Crystal & Symmetry & System & Method & Remark & Result & expt. \\
\hline
In2Ga2AsSb3 & P3m1 & - & AM05 & - & theoretical band gap 0.00 eV & - \\
RbLi2YCl6 (rubidium lithium yttrium chloride) & R-3 & at 6 GPa & r2SCAN+D3(BJ)-ATM & - & volume 23.2 Å³/atom & - \\
NbRu$_2$Ta$_2$W & Cmmm & - & rev-vdW-DF2 & - & density of states within about 0.2 eV of the Fermi level 0.729 states/eV per atom & - \\
WPd2 & Immm & +3% biaxial strain in the (001) plane, other dimensions held & DFT-PBEsol & without LO-TO splitting & top optical phonon 213 cm-1 & - \\
W2MoS6 & Cm & +2.4% biaxial strain in the (001) plane & GFN1-xTB (tight binding) & doubtful: it relaxed to a cell whose proportions differ from the given one's by over 8%; without LO-TO splitting & top optical phonon 429 cm-1 & - \\
hexagonal Sc$_{4}$SnC$_{2}$Sb & P$\bar{6}$m2 & - & DFT-PBEsol & - & phonon-limited resistivity at 300 K 28.9 μΩ cm & - \\
rhombohedral KYSe$_{2}$ & R3m & - & DFT-PBEsol & - & static permittivity 12.6 & - \\
monoclinic Ge$_{2}$S$_{3}$Se & Pm & - & hybrid DFT (HSE06) & - & theoretical smallest direct gap 1.022 eV; hole mass (harmonic mean over directions) 0.472 m_e & - \\
Cu2PbS2Se & Imm2 & - & r2SCAN+D3(BJ) & - & theoretical band gap 0.00 eV & - \\
orthorhombic BaSi$_{2}$ & Pnma & +0.8% biaxial strain in the (010) plane & MACE-MPA-0 (machine-learned potential) & - & volume 29.4 Å³/atom & unstrained BaSi2 (Pnma): volume = 29.03 Å³/atom (diffraction) \\
rhombohedral CdHgO$_{2}$ & R$\bar{3}$m & - & WC & - & volume 16.3 Å³/atom & CdHgO2 (C2/m): volume = 15.04 Å³/atom (diffraction) \\
trigonal RbCu$_{3}$Se$_{2}$ & P$\bar{3}$m1 & - & DFT-PBEsol & - & energy of formation -0.37 eV/atom & - \\
triclinic NaAlSnTeSe$_{3}$ & P1 & at 6 GPa & DFT-PBEsol & without LO-TO splitting & top optical phonon 398 cm-1 & - \\
trigonal W$_{3}$MoS$_{3}$Se$_{5}$ & P3m1 & +1% biaxial strain in the (0001) plane & PET-OMAD-S+D3(BJ) (machine-learned potential) & - & lowest optical phonon at the zone centre (negative if imaginary) 21.83 cm⁻¹ & - \\
Hg2PI2 & P-1 & - & PET-OMat-S+D3(BJ) (machine-learned potential) & - & volume 32.2 Å³/atom & - \\
BaAg2TiF8 & P2/m & -1.5% biaxial strain in the (100) plane & r2SCAN+rVV10 & - & energy relative to the unstrained cell 2.205 meV/atom; mean in-plane stress, positive in tension -1.573 GPa & - \\
rhombohedral GeTe & - & - & DFT-PBEsol & - & lowest optical phonon at the zone centre (negative if imaginary) 75.66 cm⁻¹; lattice thermal conductivity along the c axis at 300 K 3.555 W/(m K) & thermal conductivity = 4.4 W/(m K) \\
rhombohedral CdGa$_{4}$P$_{4}$Se & R3m & -1% uniaxial strain along [0001] & hybrid DFT (HSE06) & - & theoretical band gap 2.13 eV & - \\
rhombohedral ScGa$_{2}$Al$_{2}$N$_{5}$ & R3m & - & hybrid DFT (HSE06) & without LO-TO splitting & top optical phonon 816 cm-1 & - \\
monoclinic Ag$_{2}$CO$_{3}$ & - & - & AM05 & - & theoretical smallest direct gap 1.125 eV & - \\
In2Sb & P63/mmc & - & HISS+SOC & - & volume 26.7 Å³/atom & - \\
cubic CeO$_{2}$ & - & -1.5% biaxial strain in the (110) plane & DFT-PBEsol & without LO-TO splitting & top optical phonon 460 cm-1 & unstrained CeO2 (fluorite, Fm-3m): highest zone-centre phonon = 465 cm⁻¹ \\
trigonal Pb$_{3}$Hf$_{2}$TiO$_{9}$ & P3m1 & - & WC & - & theoretical smallest direct gap 2.837 eV & - \\
orthorhombic Si$_{2}$Te & Cmcm & at 8 GPa & rVV10 & - & lowest optical phonon at the zone centre (negative if imaginary) 15.15 cm⁻¹ & - \\
tetragonal ScZrRuCu & P4mm & - & DFT (r2SCAN) & - & energy of formation -0.46 eV/atom & - \\
hexagonal YFCl$_{2}$ & P6$_{3}$/mmc & on the lattice of YFBr2 & rVV10 & without LO-TO splitting & top optical phonon 354 cm-1 & - \\
rhombohedral MgGe$_{2}$Zn$_{4}$O$_{7}$ & R3m & - & DFT-PBEsol & - & hole mass (harmonic mean over directions) 2.807 m_e & - \\
tetragonal ScHfAu$_{4}$ & P4/mmm & - & DFT-PBEsol & - & phonon-limited resistivity at 300 K 16.8 μΩ cm & - \\
triclinic AuGaSe$_{2}$ & P1 & - & HSE06+D3(BJ) & - & theoretical smallest direct gap 1.764 eV & - \\
NaBeAs & P4/nmm & - & hybrid DFT (HSE06) & - & energy of formation -0.48 eV/atom & - \\
Ba2AgAuO4 & C2/m & - & hybrid DFT (HSE06) & without LO-TO splitting & top optical phonon 608 cm-1 & - \\
trigonal KLiHgF$_{6}$ & P312 & - & DFT (LDA) & - & density of states within about 0.2 eV of the Fermi level 1.104 states/eV per atom & - \\